DFT results

As measured, unstrained MoP (P-6m2) has a volume of 14.35 Å³/atom (diffraction). DFT (LDA) gives molybdenum phosphide (P-6m2, no. 187) (+0.75% uniaxial deformation along [1-100]) a V/N of 14 Å³/atom.
SCAN predicts that ordered CdTe0.25S0.75 (P-43m, no. 215) has a V/N of 28 Å³/atom.
DFT-PBEsol predicts that ZrVSi2 (P4/mmm, no. 123) has a V/N of 17 Å³/atom.
In experiments on BaAu5 (P6/mmm), the volume is 21.23 Å³/atom (diffraction). DFT-PBE gives BaAu5 (P6/mmm, no. 191) a V/N of 23 Å³/atom.
DFT (LDA) predicts that HgBe2S3 (P3m1) has a V/N of 17 Å³/atom.
In experiments on CaTe (Fm-3m), the volume is 31.93 Å³/atom (diffraction). SCAN predicts that rock-salt CaTe (Fm-3m) has a V/N of 32 Å³/atom.
In the lab, ZrAg (P4/nmm) at ambient pressure shows a volume of 19.85 Å³/atom (diffraction). DFT-PBEsol predicts that B11 ZrAg (P4/nmm, no. 129) (at 9 gigapascals) has a V/N of 18 Å³/atom.
When PdSe (P42/mbc) is measured, the volume is 19.50 Å³/atom (153 K, diffraction). DFT-PBE predicts that palladium(II) selenide (P42/mmc, no. 131) has a V/N of 23 Å³/atom.